| crystal | symmetry | case | method | remark | result | observed |
|---|---|---|---|---|---|---|
| monoclinic magnesium zirconium oxide (Mg2ZrO4) | C2/m | - | DFT-LDA | - | electron effective mass 0.74 m_e | - |
| orthorhombic tin mercury cadmium sulfide (SnHg2Cd2S5) | Imm2 | - | HSE06 hybrid DFT | - | formation energy -0.41 eV/atom | - |
| Rb2AgIrF6 | Fm-3m | - | LDA (VWN) | - | calculated smallest direct gap 1.180 eV | - |
| tetragonal intermetallic Ti3Cu | P4/mmm | - | DFT (PBEsol) | - | volume 15.2 Å³/atom | volume = 15.53 Å³/atom (diffraction) |
| rhombohedral aluminum rhodium fluoride (AlRhF6) | R-3 | - | DFT-LDA | doubtful | electron effective mass 5.02 m_e | - |
| cadmium(II) telluride (CdTe) | - | +3% uniaxial strain along [110] | PET-OMat-S (machine-learned potential) | - | energy relative to the unstrained cell 3.708 meV/atom; uniaxial stress, positive in tension 1.121 GPa | - |
| tetragonal intermetallic YNb2Ru3 | P4/mmm | - | DFT (PBEsol) | - | density of states within about 0.4 eV of the Fermi level 0.869 states/eV per atom | - |
| monoclinic Al1 As3 Ga1 In2 P1 | Cm | -1% biaxial strain in the (001) plane | MACE-MPA-0+D3(BJ) (machine-learned potential) | without LO-TO splitting | highest zone-center phonon 350 cm-1 | - |
| In4Al3P6Bi | Cm | - | r2SCAN+D3(BJ)-ATM | doubtful | mean electronic relative permittivity 9.726; long-wavelength refractive index (mean over directions) 3.119 | - |
| rhombohedral Be1 S3 Se2 Zn4 | R3m | - | r2SCAN+D3(BJ)-ATM | doubtful: it includes the strain energy of another functional's geometry | formation energy -0.94 eV/atom | - |
| cubic intermetallic YPt | Pm-3m | - | r2SCAN+rVV10 | - | volume 20.8 Å³/atom | - |
| tetragonal intermetallic RhPt2Zn | P4/mmm | - | r2SCAN meta-GGA | - | resistivity from phonons at 300 K (in the basal plane) 9.045 μΩ cm; resistivity from phonons at 300 K (along c) 11.02 μΩ cm; electron-phonon coupling constant λ 0.331; electrons' mean free path at 300 K 8.671 nm | - |
| tetragonal ordered Cs1.5Rb0.5Te | P-4m2 | at 0.5 GPa | DFT (PBEsol) | - | static dielectric constant 5.9 | - |
| cubic magnesium thallium zinc fluoride (MgTl2ZnF6) | Fm-3m | - | MS2 | - | calculated band gap 3.93 eV | - |
| tetragonal intermetallic InAl5 | P4/mmm | - | r2SCAN meta-GGA | - | resistivity times mean free path, ρλ (along c) 6.418 10⁻¹⁶ Ω m² | - |
| Hf3WO8 | Immm | on the lattice of Ir3WO8 | PBEsol+SOC | - | density of states within about 0.4 eV of the Fermi level 0.417 states/eV per atom | - |